Simulation summary

When WTeO6 in R32 (2 + 2 superlattice) is calculated with DFT (LDA), the computed bandgap energy is 1.68 eV.
We ran DFT-r2SCAN on HfZr2MoC2N2 in Pm (2 + 2 superlattice) and found that its crystal density is 8.548 g/cm3, its mean nearest-neighbour (NN) spacing is 2.245 Å, its lattice parameter a is 5.534 Å, its length of lattice vector b is 3.194 Å, its lattice constant c is 11.19 Å and its interaxial angle β in the conventional cell is 90.68 deg.
We ran DFT-PBEsol on LaThAg4 in P6/mmm (1 + 1 superlattice) and found that its elastic tensor component C33 is 73.77 GPa, its elastic tensor component C44 is 27.77 GPa, its VRH Poisson's ratio is 0.333, its longitudinal sound speed in the polycrystalline material is 3.367 km/s, its polycrystalline transverse sound velocity is 1.684 km/s and its θD from elastic constants is 198.9 K.
When Mo in Im-3m is calculated with DFT-PBEsol, the density of states within about 0.4 eV of the Fermi energy is 0.643 states/eV per atom, the free-carrier plasma energy averaged over all directions is 8.841 eV and the direction-averaged resistivity scaling figure of merit (ρ0λ) is 5.863 10⁻¹⁶ Ω m². In the lab, it shows a plasma energy of 5.78 eV (from infrared Drude fit, optical). In the lab, Mo (Im-3m) shows a product of resistivity and mean free path of 7.7 10⁻¹⁶ Ω m² (film, 295 K, by Fuchs' model, Fuchs-Sondheimer fit of resistivity against thickness).